First-principles data

ordered Cd0.5Hg0.5Te [P3m1, #156], ε_[11-20] = -0.5%, uniaxial
functional: PET-OMAD-S (machine-learned potential)
volume per atom: 34.4 Å3/atom

cubic TiSrO3 [Pm-3m, #221], (111) plane strained biaxially by -4.5%
functional: DFT (PBEsol)
volume per atom: 11.1 Å3/atom
experimental value: unstrained TiSrO3 (Pm-3m): volume = 11.91 Å³/atom (diffraction)

Ni2HfSi2 [I4/mmm, #139], ε_[001] = -1%, uniaxial
functional: DFT (PBEsol)
average transverse strain: 0.412 %

TiSiC2 [P3m1, #156]
functional: DFT (PBEsol)
remark: without LO-TO splitting
highest-frequency Γ mode without LO–TO splitting: 804 1/cm

L12 Pt3Pd, +1.2% shear deformation between [110] and [001]
functional: DFT (PBE)
DOS within ~0.2 eV of EF: 1.876 states/eV per atom
total energy per atom referenced to zero strain: 0.478 meV atom⁻¹
shear stress component: 0.871 GPa

β-GaSe [P63/mmc]
functional: PBE+D3(BJ)
elastic tensor component C33: 37.40 GPa
elastic tensor component C44: 8.99 GPa
ν_VRH: 0.247

ordered Zr0.5Hf0.5Si [Pmmn, #59]
functional: r2SCAN meta-GGA
DOS within ~0.2 eV of EF: 0.374 states/eV per atom

ordered MoSe1.25S0.75 [Cm, #8], ε_[010] = -0.5%, uniaxial
functional: r²SCAN+D3(BJ)
a-axis lattice constant: 11.27 Å
lattice parameter b: 6.473 Å
c-axis length: 7.466 Å
density: 6.209 g/cm³
mean nearest-neighbour distance: 2.450 Å
minimum distance from Mo to its nearest neighbors: 2.396 Å

ordered Ba0.5Sr0.5HfO3 [I-42m, #121], (110) plane strained biaxially by +2%
functional: DFT (PBEsol)
volume per atom: 14.3 Å3/atom

MgGeN2 [P3m1, #156]
functional: DFT-LDA
CBM effective mass: 0.15 m_0

Ti2Ru4AgAl3 [P4mm]
functional: LAK
theoretical electronic band gap: 0.00 eV

SnPTe3 [P21/c, #14]
functional: PW91
remark: doubtful: it includes the strain energy of another functional's geometry
formation enthalpy: -0.03 eV per atom

Fe2RhPd [P4/mmm]
functional: DFT-LDA
remark: not the ground state
magnetic moment: 1.66 μB per atom

ordered Si0.5Ge0.125Sn0.375 [Cm, #8], (001) plane strained biaxially by -3%
functional: SevenNet-0 (machine-learned potential)
remark: doubtful: it relaxed to a cell whose proportions differ from the given one's by over 8%
volume per atom: 25.0 Å3/atom

hexagonal La2O3 [P-3m1]
functional: PET-MAD-S 1.6+D3(BJ) (machine-learned potential)
volume per atom: 16.1 Å3/atom
experimental value: La2O3 (Ia-3): volume = 18.62 Å³/atom (diffraction)

Li2Cr3TeO8 [R-3m], +2.25% biaxial strain in the (10-10) plane
functional: DFT (PBE)
largest atomic spin magnetic moment: 2.948 μ_B

ordered W0.5Mo0.5S1.5Se0.5 [P3m1, #156]
functional: GW (G₀W₀@PBEsol)
theoretical electronic band gap: 1.19 eV

cristobalite-type GeO2 [P41212, #92]
functional: PET-OMat-S (machine-learned potential)
volume per atom: 15.7 Å3/atom
experimental value: GeO2 (P42/mnm): volume = 9.26 Å³/atom (diffraction)

Sr2HfGeO6 [Fm-3m]
functional: r2SCAN meta-GGA
density: 7.042 g/cm³
mean nearest-neighbour distance: 2.090 Å
a-axis lattice constant: 7.898 Å
⟨dNN⟩ (Ge site, 6-fold coordination): 1.893 Å

PbK2ClF6 [Fm-3m, #225], at 2 GPa
functional: PET-OMAD-S (machine-learned potential)
volume per atom: 19.4 Å3/atom

NbAu3Se3S [R3m, #160]
functional: SevenNet-l3i5 (machine-learned potential)
volume per atom: 30.4 Å3/atom

Sn3HfO8 [P2/m, #10]
functional: DFT-LDA
volume per atom: 12.1 Å3/atom

ZrSn3S8, sheet
functional: HSE06@PBE
E_vac − E_VBM: 7.24 eV

LaLuTa2O8 [C2]
functional: DFT (PBE)
remark: doubtful: it includes the strain energy of another functional's geometry
formation enthalpy: -3.24 eV per atom